Calculated properties

Q: What does LDA give for wurtzite boron monoarsenide (uniaxially strained by -3% along [0001])?
A: The calculated smallest direct gap is 1.950 eV.
When unstrained BAs (zinc blende, F-43m) is measured, the smallest direct gap is 4.12 eV (300 K, spectroscopic ellipsometry).

Task: estimate the HSE06 result for selenious anhydride (SeO$_{2}$) in Fdd2, No. 43.
Answer: calculated smallest direct gap 4.934 eV